TaSiAs in P4/nmm | BLYP (remark: without LO-TO splitting) | highest zone-center phonon: 357 cm-1 [experimental value: TaSiAs (P4/nmm): highest zone-centre phonon = 420 cm⁻¹ (nanostructure, Raman)]
wurtzite GaN in P63mc, started as wurtzite | GFN1-xTB (tight binding) | energy relative to the P63mc structure: -209.0 meV/atom
ordered Cd0.2Zn0.8S in I-4m2 | Stillinger-Weber (force field) | bulk modulus: 75 GPa
ZrN in Fm-3m, on the lattice of TiN | SevenNet-l3i5 (machine-learned potential) | bulk modulus: 716 GPa [experimental value: unstrained ZrN (cubic rocksalt, Fm-3m): bulk modulus = 249 GPa]
NiBaS2 in P4/nmm, +1% uniaxial strain parallel to [110] | vdW-DF2 | density of states within about 0.2 eV of the Fermi level: 0.636 states/eV per atom | energy relative to the unstrained cell: 0.911 meV/atom | uniaxial stress, positive in tension: 1.181 GPa
Zn3CdMg2O6 in Cm, -1.5% uniaxial strain parallel to [001] | r²SCAN (remark: doubtful: two programs disagree under PBEsol) | hole mass (harmonic mean over directions): 0.912 m_e
Al2YLaO6 in I-42m | DFT-LDA | calculated smallest direct gap: 3.491 eV
V5HfCN5 in P3m1 | GFN1-xTB (tight binding) | elastic constant C44: 70.01 GPa